Computed values

Ga2AlP3 (Imm2), +4.5% shear strain between [001] and [100]
functional: DFT (PBE)
remark: without LO-TO splitting
highest phonon wavenumber at q = 0 (without LO–TO splitting): 432 cm^-1

moschelite (HgI)
functional: DFT-LDA
remark: without LO-TO splitting
highest phonon wavenumber at q = 0 (without LO–TO splitting): 184 cm^-1
observed: highest zone-centre phonon 194 cm⁻¹ (Raman and infrared spectroscopy)

ordered Ge0.125Si0.875 (No. 38), +1% uniaxial strain along [001], other dimensions held
functional: GFN1-xTB (tight binding)
remark: without LO-TO splitting
highest phonon wavenumber at q = 0 (without LO–TO splitting): 435 cm^-1

ScInO3 (No. 161)
functional: MACE-MPA-0+D3(BJ) (machine-learned potential)
remark: without LO-TO splitting
highest phonon wavenumber at q = 0 (without LO–TO splitting): 623 cm^-1

W2TaCN2 (No. 156)
functional: MACE-MPA-0 (machine-learned potential)
remark: without LO-TO splitting
highest phonon wavenumber at q = 0 (without LO–TO splitting): 464 cm^-1

AsAlNSb (No. 156), on the lattice of InAlNSb
functional: DFT (PBEsol)
remark: without LO-TO splitting
highest phonon wavenumber at q = 0 (without LO–TO splitting): 631 cm^-1

GaIn2N3 (No. 44)
functional: PET-OMAD-S+D3(BJ) (machine-learned potential)
remark: without LO-TO splitting
highest phonon wavenumber at q = 0 (without LO–TO splitting): 626 cm^-1

beta1-ZnNi
functional: PET-OMAD-S (machine-learned potential)
remark: without LO-TO splitting
highest phonon wavenumber at q = 0 (without LO–TO splitting): 264 cm^-1

B1 PbTe, -0.75% uniaxial strain along [111]
functional: DFT (PBE)
remark: without LO-TO splitting
highest phonon wavenumber at q = 0 (without LO–TO splitting): 30 cm^-1
observed: unstrained PbTe (Fm-3m): highest zone-centre phonon 31.69 cm⁻¹ (300 K, zone-centre TO phonon)

AlOs2Mo (No. 225)
functional: DFT (PBEsol)
remark: without LO-TO splitting
highest phonon wavenumber at q = 0 (without LO–TO splitting): 324 cm^-1

CuPt-ordered In0.5Ga0.5P (No. 160)
functional: WC
remark: without LO-TO splitting
highest phonon wavenumber at q = 0 (without LO–TO splitting): 352 cm^-1
observed: In0.5Ga0.5P (alloy, F-43m): highest zone-centre phonon 372 cm⁻¹ (infrared transmission)

ordered Al0.75Ga0.25N (No. 221), at 16 GPa
functional: DFT (PBEsol)
remark: without LO-TO splitting
highest phonon wavenumber at q = 0 (without LO–TO splitting): 731 cm^-1

W4CoAg (R-3m)
functional: EAM (force field)
remark: doubtful: it relaxed to a cell whose proportions differ from the given one's by over 8%; without LO-TO splitting
highest phonon wavenumber at q = 0 (without LO–TO splitting): 353 cm^-1

WVN2 (No. 164), on the lattice of CrWN2
functional: PET-OMat-S (machine-learned potential)
remark: without LO-TO splitting
highest phonon wavenumber at q = 0 (without LO–TO splitting): 602 cm^-1

NbSiC2 (No. 186)
functional: PET-OMat-S (machine-learned potential)
remark: without LO-TO splitting
highest phonon wavenumber at q = 0 (without LO–TO splitting): 715 cm^-1

GdOBr (P4/nmm), -3% biaxial strain in the (001) plane
functional: SevenNet-l3i5+D3(BJ) (machine-learned potential)
remark: without LO-TO splitting
highest phonon wavenumber at q = 0 (without LO–TO splitting): 529 cm^-1

romarchite (SnO), -2.25% biaxial strain in the (001) plane
functional: PBE+rVV10L
remark: without LO-TO splitting
highest phonon wavenumber at q = 0 (without LO–TO splitting): 484 cm^-1

PbSi5N8 (Pm)
functional: PET-OMAD-S+D3(BJ) (machine-learned potential)
remark: without LO-TO splitting
highest phonon wavenumber at q = 0 (without LO–TO splitting): 1004 cm^-1

SrCl2 (No. 58), on the lattice of CaCl2
functional: DFT (r2SCAN)
remark: without LO-TO splitting
highest phonon wavenumber at q = 0 (without LO–TO splitting): 266 cm^-1

MoW2N3 (I4/mmm)
functional: MACE-MPA-0 (machine-learned potential)
remark: without LO-TO splitting
highest phonon wavenumber at q = 0 (without LO–TO splitting): 510 cm^-1

Ga6GdNa (No. 123)
functional: MACE-MPA-0 (machine-learned potential)
remark: without LO-TO splitting
highest phonon wavenumber at q = 0 (without LO–TO splitting): 229 cm^-1

gamma-AgMgSb
functional: DFT (PBEsol)
remark: without LO-TO splitting
highest phonon wavenumber at q = 0 (without LO–TO splitting): 180 cm^-1

kalininite (Cr2ZnS4), -1.5% uniaxial strain along [001], other dimensions held
functional: PET-OMat-S (machine-learned potential)
remark: without LO-TO splitting
highest phonon wavenumber at q = 0 (without LO–TO splitting): 377 cm^-1

CuAl2 (No. 164), +1% uniaxial strain along [1-100]
functional: revPBE
remark: without LO-TO splitting
highest phonon wavenumber at q = 0 (without LO–TO splitting): 341 cm^-1

SnPb3O (No. 221)
functional: DFT (PBEsol)
remark: without LO-TO splitting
highest phonon wavenumber at q = 0 (without LO–TO splitting): 93 cm^-1

B2 FeCo
functional: DFT-LDA
remark: without LO-TO splitting
highest phonon wavenumber at q = 0 (without LO–TO splitting): 264 cm^-1

Y2PtZn (P4/mmm), +1% biaxial strain in the (001) plane
functional: DFT (PBE)
remark: without LO-TO splitting
highest phonon wavenumber at q = 0 (without LO–TO splitting): 182 cm^-1

CdKI3 (No. 221), at 2 GPa
functional: DFT (r2SCAN)
remark: without LO-TO splitting
highest phonon wavenumber at q = 0 (without LO–TO splitting): 146 cm^-1

Ni5PtMn2 (No. 123)
functional: PET-OMat-S (machine-learned potential)
remark: without LO-TO splitting
highest phonon wavenumber at q = 0 (without LO–TO splitting): 275 cm^-1

CuGaS2 (P63/mmc)
functional: SevenNet-l3i5 (machine-learned potential)
remark: without LO-TO splitting
highest phonon wavenumber at q = 0 (without LO–TO splitting): 431 cm^-1
observed: CuGaS2 (chalcopyrite, I-42d): highest zone-centre phonon 372 cm⁻¹ (Raman spectroscopy)

Ni2Rh (No. 164)
functional: PET-OMat-S (machine-learned potential)
remark: without LO-TO splitting
highest phonon wavenumber at q = 0 (without LO–TO splitting): 263 cm^-1

TaTiSi2 (No. 25)
functional: PET-OMat-S (machine-learned potential)
remark: without LO-TO splitting
highest phonon wavenumber at q = 0 (without LO–TO splitting): 408 cm^-1